1. AlSb in F-43m: LDA mean atomic volume 28.8 A^3/atom [experiment: volume = 28.86 Å³/atom (diffraction)]
2. KNaSb2O6 in R3: SevenNet-0 (machine-learned potential) single-crystal elastic constant C44 15.73 GPa, Hill-averaged Poisson ratio 0.218, polycrystalline longitudinal sound velocity 4.125 km/s, transverse acoustic velocity vT in polycrystalline form 2.476 km/s, ΘD (elastic) 327.7 K
3. GeSiCSn in Cm: PBE a 13.58 Å, length of lattice vector b 3.153 Å, c lattice constant 7.239 Å, calculated density 5.104 g cm⁻³, mean distance to the closest neighbouring atom 2.107 Å, conventional unit cell angle β 103.6 °
4. FeNi₇ in C2/m: PET-OMat-S (machine-learned potential) mean atomic volume 10.9 A^3/atom
5. TmAg2B2C in I4/mmm: SevenNet-l3i5 (machine-learned potential) heat of formation -0.04 eV/atom
6. rutile HfO₂, +3% uniaxial strain parallel to [110]: GW (G₀W₀@LDA) calculated E_gap 5.76 eV [experiment: unstrained HfO2 (amorphous): band gap = 5.7 eV (electron energy loss spectroscopy)]
7. SnGeO4 in Pnc2: PBEsol mean atomic volume 10.6 A^3/atom
8. In₂SbAsSeTe₅ in Pm: PBE+D3(BJ) (remark: doubtful) density of electronic states g(E) within roughly 0.2 eV on either side of the Fermi level 0.237 states/eV per atom
9. TeO₂ in P2₁2₁2₁: PBEsol calculated density 5.915 g cm⁻³, mean distance to the closest neighbouring atom 1.901 Å, a 4.259 Å, length of lattice vector b 4.930 Å, c lattice constant 8.535 Å, minimum distance from Te to any other atom 1.876 Å [experiment: a = 4.351, b = 4.898, c = 8.576 Å (diffraction, on the paper's own axes); TeO2 (paratellurite, P41212): density = 6.019 g/cm³ (single crystal)]
10. wurtzite ZnTe in P6₃mc: PET-OMAD-S (machine-learned potential) mean atomic volume 28.0 A^3/atom [experiment: volume = 27.59 Å³/atom (diffraction)]
11. ScInSn in F-43m: PBEsol (remark: without LO-TO splitting) maximum zone-center phonon frequency (no LO-TO splitting) 165 cm⁻¹
12. Fe₉PtPd₂ in P4/mmm, (001)-plane biaxial strain: -0.5%: MACE-MPA-0 (machine-learned potential) elastic strain energy 0.132 meV/atom, half-trace of the in-plane stress tensor (compression negative) -0.344 GPa
13. ScVTe₁₀, 2D sheet, biaxially strained in plane by +0.8%: PBE (remark: doubtful) work function Φ 4.82 eV
14. Sc4GaAl3N8 in Pm, -1% uniaxial strain along [100]: PBEsol a 6.006 Å, length of lattice vector b 3.053 Å, c lattice constant 9.167 Å, calculated density 4.620 g cm⁻³, mean distance to the closest neighbouring atom 2.078 Å, shortest Al–neighbor distance in the first coordination shell 1.989 Å
15. LiBa₃N in P6₃/mmc: optB88-vdW heat of formation -0.50 eV/atom
16. ordered Cd₀.₂₅Zn₀.₇₅O in C2/m: PBEsol calculated E_gap 0.59 eV [experiment: Cd0.25Zn0.75O (alloy, P63mc): band gap = 2.46 eV (film, near-band-edge luminescence)]
17. ordered Al₀.₂₅In₀.₇₅N in P-43m: PBEsol electron band mass 0.07 m₀
18. NaAlH4 in I41/a: PBE a 4.998 Å, c lattice constant 11.10 Å, calculated density 1.294 g cm⁻³, mean distance to the closest neighbouring atom 1.768 Å, shortest Al–neighbor distance in the first coordination shell 1.641 Å, longest Al–neighbour distance in the first coordination sphere 1.641 Å [experiment: a = 4.98, c = 11.15 Å (tetragonal, powder, 8 K, neutron diffraction), density = 1.28 g/cm³ (tetragonal)]
19. CdZn3S2Se2 in P3m1, at 8 GPa: r2SCAN+D4 average ε∞ 5.997
20. CrVCN in P4/mmm: LDA (remark: doubtful) net magnetic moment μ 0.00 Bohr magnetons per atom
21. ordered Sn₀.₅Si₀.₅O₂ in C222₁, +1.6% uniaxial strain parallel to [100]: r2SCAN calculated E_gap 3.52 eV
22. CdZnSe2 in P3m1: rev-vdW-DF2 mean atomic volume 26.5 A^3/atom
23. ordered Na₀.₅Li₀.₅S in P3m1, (0001)-plane biaxial strain: +1.5%: PBEsol strain along the (0001) plane normal -0.505 %
24. LaPd in Cmcm, on the lattice of LaAu: PBEsol density of electronic states g(E) within roughly 0.2 eV on either side of the Fermi level 0.810 states/eV per atom, average band velocity magnitude at EF 4.660 10⁵ m/s